1. BiPSr<sub>2</sub>Zn (P2<sub>1</sub>/m): DFT (PBEsol) (remark: doubtful: the gap is so narrow that the bands may be inverted) directionally averaged hole effective mass (harmonic mean) 0.065 m0
2. double perovskite La<sub>2</sub>LiO<sub>6</sub>Ta, at 12 GPa: DFT-LDA calculated bandgap 3.86 eV
3. AsCa (P-62m), +1% uniaxial strain along [0001], other dimensions held: r2SCAN meta-GGA mean nearest-neighbour distance 2.779 Å, minimum first-shell distance around As 2.505 Å, longest center-to-vertex distance in the As coordination polyhedron 2.565 Å
4. AgGdSe<sub>2</sub> (I4<sub>1</sub>md), at 6 GPa: DFT (PBEsol) volumetric strain -9.549 %
5. C<sub>3</sub>Ge<sub>6</sub>Si<sub>5</sub> (Cm), +2% uniaxial strain along [001]: r2SCAN meta-GGA longest center-to-vertex distance in the Si coordination polyhedron 2.362 Å, average Poisson strain -0.508 %
6. AuBaGeZn<sub>2</sub> (I4mm): r2SCAN meta-GGA V/N 22.0 Å^3/atom
7. Cu<sub>2</sub>Se<sub>4</sub>Si (I-42m), +0.8% biaxial strain in the (110) plane: HSE06 hybrid DFT calculated bandgap 0.00 eV
8. Cs<sub>2</sub>H<sub>6</sub>LiMn (P-3m1): DFT-LDA formation energy from the elements -0.31 eV atom⁻¹
9. Mg3Hg4Se2Te5 (R3m), -1.6% uniaxial strain along [0001]: PET-OMat-S (machine-learned potential) V/N 33.4 Å^3/atom
10. antiperovskite Ba<sub>3</sub>OSn (Pm-3m), -3% biaxial strain in the (001) plane: WC V/N 30.2 Å^3/atom [observed: unstrained Ba3OSn (Pm-3m): volume = 32.34 Å³/atom (diffraction)]
11. CdFeHf<sub>2</sub> (P4/mmm): DFT (PBEsol) V/N 17.7 Å^3/atom
12. alpha-C<sub>3</sub>Mg<sub>2</sub>, at 6 GPa: DFT (PBEsol) calculated smallest valence-to-conduction band gap at the same k-point 2.588 eV
13. AuF<sub>6</sub>Ru (P-31c): HSE06 hybrid DFT net magnetization 0.38 μB/atom
14. Al<sub>2</sub>MnO<sub>6</sub>Sn (R3): HSE06 hybrid DFT net magnetization 0.50 μB/atom
15. Rh<sub>3</sub>Te<sub>4</sub> (C2/m): r2SCAN-L N(E) within ~0.2 eV of E<sub>F</sub> 0.501 states/eV per atom
16. Al<sub>2</sub>In<sub>2</sub>S<sub>3</sub>Se (Cm), Cm order with 60% unlike pairs: MACE-MPA-0 (machine-learned potential) V/N 28.2 Å^3/atom
17. GeO<sub>4</sub>Zr (Pmmm): r2SCAN+rVV10 directionally averaged hole effective mass (harmonic mean) 2.052 m0
18. F<sub>6</sub>GaHgSn (P3): r2SCAN+rVV10 N(E) within ~0.2 eV of E<sub>F</sub> 0.313 states/eV per atom
19. Lu<sub>3</sub>O (P6<sub>3</sub>/mcm), -0.8% biaxial strain in the (10-10) plane: PET-OMat-S (machine-learned potential) total energy per atom referenced to zero strain 1.088 meV/atom, ⟨σ<sub>∥</sub>⟩ (tension positive) -1.045 GPa
20. CuInSe (R-3m): vdW-DF-cx (remark: doubtful: the k-mesh, or the interpolation on it, may be too coarse) N(E) within ~0.4 eV of E<sub>F</sub> 0.375 states/eV per atom
21. AgCu<sub>5</sub>Nb<sub>2</sub>Ti<sub>2</sub> (P4mm): r2SCAN+rVV10 net magnetization 0.10 μB/atom
22. Al<sub>6</sub>AsN<sub>3</sub>P<sub>2</sub> (Pmm2), at 8 GPa: HSE06 hybrid DFT calculated bandgap 0.00 eV
23. PdPtB (Cm): DFT (PBEsol) V/N 12.7 Å^3/atom
24. SiGe5O12 (Cm), at 1.5 GPa: optPBE-vdW calculated smallest valence-to-conduction band gap at the same k-point 3.712 eV
25. Pt<sub>3</sub>Rh<sub>2</sub>Zn<sub>3</sub> (C222): HISS N(E) within ~0.2 eV of E<sub>F</sub> 0.510 states/eV per atom
26. γ''-NbNi<sub>3</sub> (I4/mmm), -2% uniaxial strain along [001]: r2SCAN meta-GGA V/N 12.0 Å^3/atom [observed: unstrained NbNi3 (I4/mmm): volume = 12.14 Å³/atom (diffraction)]
27. AlCNb<sub>2</sub> MAX phase: DFT (PBEsol) second-order elastic constant C<sub>33</sub> 306.9 GPa, second-order elastic constant C<sub>44</sub> 147.7 GPa, ν (Hill average) 0.228, polycrystalline P-wave velocity 7.276 km/s, isotropic aggregate V<sub>S</sub> 4.319 km/s, Debye temperature derived from elastic moduli 586.5 K [observed: Poisson's ratio = 0.21 (polycrystal, ultrasonic speeds of sound), longitudinal speed of sound = 7.125 km/s (polycrystal, ultrasonic speeds of sound), transverse speed of sound = 4306 m/s, or 4.306 km/s (211 MAX phase), Debye temperature = 577 K (polycrystal, from elastic constants, ultrasonic speeds of sound)]
28. Al<sub>2</sub>C<sub>6</sub>Cl<sub>10</sub>N<sub>2</sub>S<sub>4</sub> (P-1), -2% uniaxial strain along [001]: HSE06+D3 calculated smallest valence-to-conduction band gap at the same k-point 1.491 eV
29. Zr6FeGaSn (P-6), -2% biaxial strain in the (0001) plane: mBEEF N(E) within ~0.2 eV of E<sub>F</sub> 1.138 states/eV per atom, total energy per atom referenced to zero strain 8.810 meV/atom, ⟨σ<sub>∥</sub>⟩ (tension positive) -3.004 GPa
30. NaIrS2 (P-3m1): vdW-DF-cx second-order elastic constant C<sub>13</sub> 40.23 GPa, second-order elastic constant C<sub>33</sub> 98.15 GPa, second-order elastic constant C<sub>44</sub> 29.94 GPa, ν (Hill average) 0.276, polycrystalline P-wave velocity 4.546 km/s, isotropic aggregate V<sub>S</sub> 2.529 km/s
31. KClF6 (R-3m), -0.8% biaxial strain in the (11-20) plane: HSE06 hybrid DFT calculated smallest valence-to-conduction band gap at the same k-point 4.548 eV, total energy per atom referenced to zero strain 0.442 meV/atom, ⟨σ<sub>∥</sub>⟩ (tension positive) -0.253 GPa
32. AgO<sub>2</sub>PS<sub>2</sub>Zn (C2): SG4 V/N 17.6 Å^3/atom